## HgMnSe2 [#166]
LDA results
magnetic moment per atom: 0.7 μB/atom

## FeIr2Rh [I-4m2], at 2 GPa
PBEsol+SOC results
magnetic moment per atom: 0.7 μB/atom

## F6NiPt [#148], (10-10) biaxial strain, ε = +1.5%
HSE06 results
magnetic moment per atom: 0.2 μB/atom
expt.: unstrained F6NiPt (LiSbF6 type, R-3): saturation moment per atom = 0.136 μB (4.2 K, magnetization vs 1/H)

## FeOSc3 [#221], (111) biaxial strain, ε = -0.5%
SOGGA11 results
magnetic moment per atom: 0.2 μB/atom

## Cs2PuCl6 [P-3m1], +0.8% biaxial strain in the (11-20) plane
HSE06 results
magnetic moment per atom: 0.4 μB/atom

## CsErS2 [#166], under biaxial strain of +2.4% in the (0001) plane, other dimensions fixed
PBEsol results
magnetic moment per atom: 0.8 μB/atom

## CoFe2Sn3 [#65]
PBEsol+SOC results
remark: doubtful: the result may owe much to the strain of another method's geometry
magnetic moment per atom: 0.7 μB/atom

## F6NiSn [#148], external pressure of 2.5 GPa
MS-PBEl results
magnetic moment per atom: 0.2 μB/atom

## NiPd2Ta [#123], (001) biaxial strain, ε = -2.4%
PBEsol results
magnetic moment per atom: 0.0 μB/atom

## La2FeNiO6 [R-3]
rVV10 results
magnetic moment per atom: 0.4 μB/atom

## L10 NiPt
r²SCAN+SOC results
magnetic moment per atom: 0.6 μB/atom
expt.: Ni0.5Pt0.5 (alloy, Fm-3m): saturation moment per atom = 0.22 μB (average moment per atom)

## BGd2 [#166]
PBEsol+U results
magnetic moment per atom: 5.3 μB/atom